Simulation summary

Task: estimate the PW91 result for Mg$_3$P$_2$ (space group Pn$\bar{3}$m, no. 224).
Answer: electron effective mass m* 0.32 m_e

Task: estimate the DFT-PBE result for ordered Na$_{0.5}$Li$_{0.5}$TaO$_3$ (space group R3, no. 146) (remark: doubtful).
Answer: harmonic average of the effective mass of holes over crystal directions 2.241 m_e

Task: estimate the DFT (LDA) result for Zn on the Fe site (Zn$_\text{Fe}$) in FeCoSi$_4$ (space group R$\bar{3}$m, no. 166) (on 1 of 4 sublattice sites) (remark: doubtful: it includes the strain energy of another functional's geometry).
Answer: substitution energy E$_{sub}$ 1.4 eV

Q: What does LDA (VWN) give for a (001)-oriented surface of Ru$_2$Al$_3$ (space group I4/mmm, no. 139) (slab thickness = 7.2 Å) (remark: doubtful)?
A: The density of states within about 0.2 eV of the Fermi energy is 0.222 states/eV per atom.

Task: estimate the DFT-PBE result for a neutral missing O atom (v$_\text{O}$) (site 2 of 2) in BaZrO$_3$ (space group Cmmm, no. 65) (referenced to the elemental phases, 30 atoms per supercell, biaxial ε$_∥$ = +1.2% in (110)).
Answer: defect formation energy 6.5 eV

Task: estimate the PET-OMat-S (machine-learned potential) result for Au$_5$Bi (space group R32, no. 155).
Answer: formation enthalpy 0.0 eV/atom

Task: estimate the DFT-PBE result for ordered CsAuI$_{2.5}$Cl$_{0.5}$ (space group I4mm, no. 107).
Answer: formation enthalpy -0.9 eV/atom

Q: What does DFT-PBE give for the (100) surface of Nb3Ga2 (space group P4/mbm) (10.4 Å film)?
A: The electron work function is 4.2 eV.

In the lab, LaInO3 (Pnma) shows a = 5.933, b = 8.22, c = 5.712 Å (powder XRD, on the paper's own axes).
Q: What does DFT-PBEsol give for orthorhombic perovskite LaInO$_3$?
A: The a is 5.937 angstrom, the b is 8.206 angstrom, the c-axis length is 5.696 angstrom, the crystallographic density D$_x$ is 7.221 g/cm3, the average nearest-neighbour interatomic distance is 2.201 angstrom and the closest atom–atom distance is 2.156 angstrom.

Task: estimate the DFT (LDA) result for Zr$_6$FeTe$_2$ (space group P$\bar{6}$2m, no. 189).
Answer: formation enthalpy -0.6 eV/atom

As measured, CoAl2O4 (Fd-3m) has a band gap of 3.9 eV (powder, nanostructure, diffuse reflectance).
Q: What does PBE0 give for a neutral missing O atom (v$_\text{O}$) in CoAl$_2$O$_4$ spinel (56-atom supercell)?
A: The calculated widest gap in the density of states around E$_F$ is 3.784 eV, the calculated HOMO-LUMO gap is 3.784 eV, the net μ$_{spin}$ per cell is 0.000 Bohr magnetons and the maximum site-projected spin moment is 2.536 Bohr magnetons.

Q: What does DFT-PBE give for a (10$\bar{1}$0)-oriented surface of RhCo$_2$ (space group P$\bar{3}$m1, no. 164) (slab thickness = 9.0 Å)?
A: The magnetic moment per atom is 1.4 μB/atom.

Q: What does DFT-HSE06 give for a freestanding sheet of Bi$_2$Sb$_4$TeSe$_8$?
A: The calculated band gap is 1.0 eV.

Q: What does DFT-PBE give for the (010) surface of YSc3InN5 (space group Imm2) (9.2 Å film)?
A: The conduction band minimum below the vacuum level is 3.0 eV.

Q: What does DFT-PBE give for the (001) surface of FeGa3 (space group P42/mnm) (16.4 Å film) (remark: doubtful)?
A: The electron work function is 4.5 eV.

Q: What does DFT-PBE give for ordered HgS$_{0.5}$Se$_{0.5}$ (space group P3m1, no. 156)?
A: The a is 4.336 angstrom and the c-axis length is 21.30 angstrom.

Task: estimate the DFT-PBEsol result for PtCuSn$_2$ (space group P$\bar{6}$m2, no. 187).
Answer: density of states within about 0.4 eV of the Fermi energy 0.368 states/eV per atom

Q: What does PET-MAD-S 1.6 (machine-learned potential) give for ordered Cd$_{0.25}$Mg$_{0.75}$Se$_{0.25}$S$_{0.75}$ (space group Pmm2, no. 25)?
A: The G$_{Hill}$ is 19.36 GPa, the E$_{Hill}$ is 52.08 GPa, the ω$_{max}$(Γ) of the simulation cell is 355.9 cm-1, the Poisson's ratio (Voigt–Reuss–Hill average) is 0.345, the longitudinal sound speed in the polycrystalline material is 5.137 km s⁻¹ and the transverse wave speed c$_T$ in a polycrystalline solid is 2.498 km s⁻¹.

Task: estimate the DFT-r2SCAN result for Ca on the Y site (Ca$_\text{Y}$) in YAlO$_3$ (space group R32, no. 155) (on 1 of 8 sublattice sites).
Answer: calculated widest gap in the density of states around E$_F$ 4.791 eV and calculated HOMO-LUMO gap 0.000 eV

Task: estimate the PET-OMat-S (machine-learned potential) result for a neutral Si interstitial (Si$_\text{i}$) in Si$_{13}$C$_3$ (space group Pm, no. 6) (supercell size: 32 atoms, chemical potential limit: Si-rich).
Answer: defect formation energy 2.6 eV

Q: What does DFT-PBEsol give for a (110)-oriented slab of ZrS (thickness ~8 Å, Te replacing the outermost S atoms)?
A: The density of states within about 0.2 eV of the Fermi energy is 0.866 states/eV per atom.

Task: estimate the DFT-r2SCAN result for a (112̄0)-oriented surface of Sn₃SSeTe (space group P3m1) (4.2 Å thick layer).
Answer: calculated band gap 1.3 eV

In the lab, Co (cubic close-packed (fcc), nanocrystalline, Fm-3m) shows an ordered moment of 1.8 μB (film, 21.6 nm, for Co, 300 K, SQUID magnetometry).
Q: What does revPBE give for Co (space group Fm-3m)?
A: The density of states within about 0.2 eV of the Fermi energy is 1.115 states/eV per atom, the average electron speed at the Fermi level is 3.865 10⁵ m/s, the DOS spin polarization near E$_F$ is -73.78 % and the maximum site-projected spin moment is 1.643 Bohr magnetons.

Task: estimate the MACE-MPA-0 (machine-learned potential) result for Zn$_5$CdS$_2$Se$_4$ (space group R3, no. 146).
Answer: θ$_D$ from the mean sound velocity 260.0 K

Q: What does DFT (LDA) give for Ga2PSb (space group I-42d)?
A: The formation enthalpy is -0.3 eV/atom.

Task: estimate the r²SCANh result for Zn$_6$Se$_2$STe$_3$ (space group P31m, no. 157).
Answer: calculated band gap 1.4 eV

Task: estimate the PET-OMat-S (machine-learned potential) result for a freestanding sheet of ordered SnSe$_{0.5}$S$_{1.5}$ (remark: doubtful: the cell and its end members may not have kept one structure).
Answer: mixing enthalpy ΔH$_{mix}$ with respect to SnSe$_2$ and SnS$_2$ in the same 2D structure 5.071 meV per atom

Q: What does DFT-PBEsol give for Zn$_9$Te$_8$Cl (space group Cm, no. 8) (closely spaced dopants)?
A: The d$_{min}$(Cl–Cl) is 5.763 angstrom.

Q: What does SevenNet-l3i5+D3(BJ) (machine-learned potential) give for YSc$_2$Al$_2$N$_5$ (space group Immm, no. 71)?
A: The formation enthalpy is -1.5 eV/atom.

Measurements on the (110) surface of GaP (F-43m) find an ionisation energy of 5.98 eV (single crystal, (110) face, 1x1 surface).
Task: estimate the DFT-PBE result for a (110)-oriented surface of zincblende GaP (slab thickness = 9.6 Å).
Answer: ionisation energy 5.3 eV

Q: What does DFT-PBEsol give for a neutral O vacancy (next to 2 Sc) in Ba2ScTaO6 (space group P4/mmm) (30-atom cell, from the pure elements) (remark: doubtful: it includes the strain energy of another functional's geometry)?
A: The defect formation energy is 5.5 eV.

Task: estimate the DFT (LDA) result for Ga$_2$BSbP$_2$ (space group P1, no. 1).
Answer: formation enthalpy -0.1 eV/atom